ThNi$_4$Be$_5$Si$_4$ (I4/mcm, tetragonal) by r²SCAN => mean atomic volume 11.5 Å^3/atom
UPS (P4/nmm, tetragonal) by PBE => mean atomic volume 18.8 Å^3/atom [expt.: volume 19.34 Å³/atom (diffraction)]
K2PtBi2 (P21/c) by r2SCAN+rVV10 => mean atomic volume 30.0 Å^3/atom
HfTa$_2$W$_2$C$_5$ (P6$_3$/mmc, hexagonal) by r²SCAN => mean atomic volume 11.1 Å^3/atom
Ba$_3$MnTc$_2$O$_9$ (R3m, rhombohedral) by r2SCAN+U => mean atomic volume 13.7 Å^3/atom
Li$_5$Sr (P6/mmm, hexagonal) by r²SCAN => mean atomic volume 27.5 Å^3/atom
niobium trihydride (Fm$\bar{3}$m, cubic) by r²SCAN => mean atomic volume 6.1 Å^3/atom
potassium aluminium molybdate (P$\bar{3}$m1, trigonal) by r²SCAN => mean atomic volume 15.6 Å^3/atom
TlCo$_2$Cl$_6$ (P$\bar{3}$1m, trigonal) by r2SCAN+U => mean atomic volume 23.8 Å^3/atom
BaCoN (Pnma, orthorhombic) by r²SCAN => mean atomic volume 20.3 Å^3/atom
Sc$_4$Ru$_7$Ge$_2$As$_4$ (Fmm2, orthorhombic) by r²SCAN => mean atomic volume 15.6 Å^3/atom
BiFeO$_4$ (P2/c, monoclinic) by r²SCAN => mean atomic volume 11.8 Å^3/atom
palladous chloride (Pmma, orthorhombic) by PBE => mean atomic volume 36.0 Å^3/atom [expt.: PdCl2 (Pnnm): volume 23.33 Å³/atom (diffraction)]
KCoCl$_3$ (C2/c, monoclinic) by r2SCAN+rVV10 => mean atomic volume 27.1 Å^3/atom
TlCdVO$_4$ (R3, rhombohedral) by r²SCAN => mean atomic volume 19.9 Å^3/atom
CeFe8Ni4 (C2/m, #12) by r²SCAN => mean atomic volume 12.9 Å^3/atom
Ta$_3$Ir$_5$ (Cmmm, orthorhombic) by PBE => mean atomic volume 15.7 Å^3/atom
Na2CuFe3O8 (C2/m) by r²SCAN => mean atomic volume 11.4 Å^3/atom
LiPrSb$_2$ (P4/nmm, tetragonal) by r2SCAN+rVV10 => mean atomic volume 25.9 Å^3/atom
PbO·2H$_2$O (Cmc2$_1$, orthorhombic) by r2SCAN+rVV10 => mean atomic volume 11.4 Å^3/atom
CsCrVCl$_6$ (P3m1, trigonal) by r2SCAN+U+rVV10 => mean atomic volume 28.9 Å^3/atom
K2NiSb2 (Cmcm) by r²SCAN => mean atomic volume 31.3 Å^3/atom
La$_2$MgMoO$_6$ (P$\bar{1}$, triclinic) by r2SCAN+U => mean atomic volume 12.7 Å^3/atom
Ca$_2$NI (P6$_3$/mmc, hexagonal) by r2SCANh => mean atomic volume 22.7 Å^3/atom
Na$_3$(O$_2$)$_2$ (P$\bar{4}$m2, tetragonal) by r²SCAN => mean atomic volume 12.8 Å^3/atom
Sc$_2$Zr$_2$CuP$_4$ (P$\bar{6}$m2, hexagonal) by r²SCAN => mean atomic volume 17.6 Å^3/atom
Ru$_3$O$_5$F (Cmmm, orthorhombic) by PBE => mean atomic volume 10.9 Å^3/atom
TaVC2 (P63/mmc) by r²SCAN => mean atomic volume 10.0 Å^3/atom
AgInGeSe$_4$ (I$\bar{4}$, tetragonal) by HSE06+D3 => mean atomic volume 25.0 Å^3/atom
Tl$_2$HgF$_4$ (I4/mmm, tetragonal) by HSE06 => mean atomic volume 20.8 Å^3/atom
BaNi2As4 (Immm) by r²SCAN => mean atomic volume 21.1 Å^3/atom
Pd2PbBi (P-6m2) by r²SCAN => mean atomic volume 22.3 Å^3/atom